[GGA-PBEsol] Cd2SeTe (P3m1): lowest ω_opt(Γ) (< 0 if imaginary) = 24.12 cm-1
[GGA-PBE] Lu₃Cr₁₃B₂ (P6/mmm, no. 191): maximum local spin moment = 0.000 μ_B
[revPBE] CaPb₂ (P6₃/mmc, no. 194), (0001) plane strained biaxially by -2%: mean atomic volume = 34 Å3/atom
[GGA-PBE] ordered Sn₀.₅Si₀.₅O₂ (Cmmm, no. 65), (001) plane strained biaxially by +0.75%: εs = 14
[PET-OMat-S+D3(BJ) (machine-learned potential)] ordered In₀.₈Ga₀.₂As₀.₄Sb₀.₆ (Cm, no. 8): isotropic shear modulus μ (Hill approximation) = 22.44 GPa, Hill Young's modulus EH = 58.14 GPa, Poisson's ratio νH in the Hill approximation = 0.295, HV (empirical estimate) = 3.389 GPa, aggregate compressional wave velocity VP = 3.721 km/s, transverse elastic wave velocity in the polycrystal = 2.005 km/s
[GGA-PBE] CaF2-type PtGa₂: mean atomic volume = 18 Å3/atom [measured: volume = 17.21 Å³/atom (diffraction)]
[LDA] LiAuSb (P4̄3m, no. 215): E_f = -0.2 eV atom⁻¹
[GGA-PBE] Nb₈C₃N₅ (Pmmm, no. 47), (001) plane strained biaxially by +0.5% (remark: doubtful): total energy per atom referenced to zero strain = 0.600 meV atom⁻¹
[PET-OMat-S (machine-learned potential)] B2 CoFe: E_f = -0.1 eV atom⁻¹
[optB88-vdW] face-centered cubic Rh: second-order elastic constant C44 = 179.6 GPa [measured: C44 = 184 GPa (fcc, 300 K)]
[LDA] vacancy-ordered double perovskite K₂PtBr₆ (Fm3̄m, no. 225), pressurized to 2 GPa: theoretical band-gap energy = 0.5 eV
[GGA-PBEsol] CsW3O9 (P6/mmm), -1% uniaxial strain along [0001]: mean atomic volume = 14 Å3/atom
[GGA-PBEsol] Ni₃Fe (R3̄m, no. 166), (0001) plane strained biaxially by +1.5%: magnetization M = 1.1 μ_B/atom [measured: unstrained Ni3Fe (Cu3Au type, Pm-3m): saturation moment per atom = 1.2 μB (ordered, approximate)]
[GGA-PBEsol] HfSiO₄ (C222₁, no. 20), keeping the GeSiO₄ lattice: average nearest-neighbour interatomic distance = 1.681 Å, mean distance d_avg of the 4 nearest atoms from the Hf site = 1.936 Å
[PET-OMat-S (machine-learned potential)] Co₃Ni₂Si₁₀ (C2/m, no. 12): lowest ω_opt(Γ) (< 0 if imaginary) = 112.7 cm-1
[GGA-PBE] As₂AlNP₂ (P3m1, no. 156) (remark: doubtful: it includes the strain energy of another functional's geometry): E_f = 0.3 eV atom⁻¹
[GGA-PBE] SrCaSn2O6 (Fm-3m) (remark: doubtful): orientationally averaged effective hole mass (harmonic average) = 1.024 m_e
[GGA-PBEsol] tetragonal WO₃ (P4/nmm, no. 129): relative energy E_rel (reference: Pbcm structure) = 6.50 meV atom⁻¹
[GGA-PBEsol] ordered Zr₀.₅Ti₀.₅S₂ (P4̄m2, no. 115), pressurized to 4 GPa: mean atomic volume = 18 Å3/atom
[GGA-PBEsol] Zn2HfSnO6 (R3), +2% biaxial strain in the (0001) plane: lattice constant a = 5.384 Å, c-axis length = 13.94 Å, volumetric mass density = 7.461 g/cm^3, average nearest-neighbour interatomic distance = 2.009 Å, smallest first-neighbour distance of tin = 2.074 Å, maximum distance from Sn to its first-shell neighbors = 2.101 Å
[GGA-PBEsol] MoSiC2 (P63mc), +1% biaxial strain in the (10-10) plane: mean atomic volume = 12 Å3/atom
[LDA] CaMnZn (P4/nmm): mean atomic volume = 20 Å3/atom
[GGA-PBEsol] K2TaPO6 (Fm-3m): Poisson's ratio νH in the Hill approximation = 0.214, aggregate compressional wave velocity VP = 8.369 km/s, transverse elastic wave velocity in the polycrystal = 5.049 km/s, Debye temperature from elastic constants = 759.0 K
[PBE+D3(BJ)] 2H-SnS2 (P-3m1), -2.4% biaxial strain in the (0001) plane, other dimensions held: theoretical minimum vertical band gap = 1.895 eV [measured: unstrained SnS2 (CdI2 type (C6), P-3m1): smallest direct gap = 2.88 eV (direct transition, optical absorption)]